PBEsol run on monoclinic GaCu₂ScO₄ in No. 12, cell parameters taken from ScCu₂InO₄ (remark: doubtful) finished: static dielectric constant = 18
PBEsol run on rhombohedral ordered AlP₀.₅As₀.₅ in No. 160, +3% biaxial strain parallel to (0001) finished: static dielectric constant = 12
r2SCAN run on Sc2InGaO6 in R3, -1.5% uniaxial strain along [1-100] finished: static dielectric constant = 16
PBEsol run on α-quartz SiO2 in P3221, -4.5% biaxial strain in the (0001) plane, other dimensions held finished: static dielectric constant = 5; vs experiment: unstrained SiO2 (quartz, P3121): static permittivity 4.2
PBEsol run on wurtzite AlN in P63mc, +1.6% uniaxial strain along [11-20] finished: static dielectric constant = 9; vs experiment: unstrained AlN (wurtzite, P63mc): static permittivity 8.8
PBE run on rock-salt ZnO in Fm-3m, -2% biaxial strain in the (110) plane finished: static dielectric constant = 28; vs experiment: unstrained ZnO (P63mc): static permittivity 8.75
PBEsol run on monoclinic SnGe₂SiO₈ in No. 10, +0.5% biaxial strain parallel to (001) finished: static dielectric constant = 13
PBEsol run on perovskite ZrBaS₃, biaxially strained by +3% in the (100) plane, cell otherwise fixed (remark: doubtful) finished: static dielectric constant = 44; vs experiment: unstrained ZrBaS3 (distorted perovskite (GdFeO3 type), Pnma): static permittivity 80 (single crystal, impedance spectroscopy)
PBEsol run on Ba2ZrTiO6 in Fm-3m finished: static dielectric constant = 106
PBE run on 3C-SiC in No. 216, -0.5% biaxial strain parallel to (001) finished: static dielectric constant = 10; vs experiment: unstrained SiC (3C, F-43m): static permittivity 10
PBE run on rhombohedral Y₂O₃ in No. 167 finished: static dielectric constant = 17; vs experiment: Y2O3 (Ia-3): static permittivity 15 (approximate value)
PBEsol run on rhombohedral Sr₂NCl in No. 166, -1% biaxial strain parallel to (0001) finished: static dielectric constant = 15
PBE run on ScInN2 in R-3m, -0.5% biaxial strain in the (0001) plane finished: static dielectric constant = 46
r2SCAN run on tetragonal K₂HF in No. 123 finished: static dielectric constant = 6
PBE+D3(BJ) run on monoclinic ordered Zr₀.₅Ti₀.₅Cl₄ in No. 3, cell parameters taken from HfZrCl₈ finished: static dielectric constant = 6
PBE run on tetragonal HfSiO₄ in No. 141 finished: static dielectric constant = 12; vs experiment: static permittivity 9.71 (powder, LCR meter at 1 MHz)
PBE run on tetragonal BeSO₄ in No. 82, 8 GPa finished: static dielectric constant = 5
PBEsol run on cubic Li₄NBr in No. 215 (remark: doubtful) finished: static dielectric constant = 31
PBE+D3(BJ) run on monoclinic ZrCl₄ in No. 13, ε = -3% along [100], all other strain components zero finished: static dielectric constant = 6
PBE+D3(BJ) run on HfSnS4 in P-3m1 finished: static dielectric constant = 22
PBE run on trigonal Sr₂H₃I in No. 164, ε = +2% along [1-100], all other strain components zero finished: static dielectric constant = 14
PBEsol run on rhombohedral AlYO₃ in No. 167 finished: static dielectric constant = 56; vs experiment: AlYO3 (Pnma): static permittivity 15.7 (at 10 GHz)
PBE run on orthorhombic OsPAs in No. 31 (remark: doubtful) finished: static dielectric constant = 32
PBE run on LiMg6GaO8 in P4/mmm, +2% uniaxial strain along [110] (remark: doubtful) finished: static dielectric constant = 20
PBE run on zinc blende ZnSe, -0.5% biaxial strain parallel to (001) (remark: doubtful) finished: static dielectric constant = 11; vs experiment: unstrained ZnSe (F-43m): static permittivity 9.1 (unclamped)
PBE run on gamma-CuI (remark: doubtful) finished: static dielectric constant = 8; vs experiment: static permittivity 6.5
PBE run on trigonal YGaN₂ in No. 156 (remark: doubtful) finished: static dielectric constant = 15
PBEsol run on hexagonal Li₃N in No. 191, +1% uniaxial deformation along [0001] (remark: doubtful) finished: static dielectric constant = 11; vs experiment: unstrained Li3N (P6/mmm): static permittivity 6 (along c, infrared reflectivity)
r2SCAN run on orthorhombic NbAlO₄ in No. 60, +1.2% biaxial strain parallel to (001) finished: static dielectric constant = 91; vs experiment: unstrained NbAlO4 (C2/m): static permittivity 12 (ceramic, microwave frequency)
PBEsol run on Li2SnN2 in P-3m1 finished: static dielectric constant = 17
PBE run on antifluorite Rb₂Se in No. 225, +2.4% biaxial strain parallel to (110) finished: static dielectric constant = 7
PBEsol run on monoclinic ordered AlP₀.₂₅As₀.₇₅ in No. 8, -0.75% biaxial strain parallel to (001) finished: static dielectric constant = 11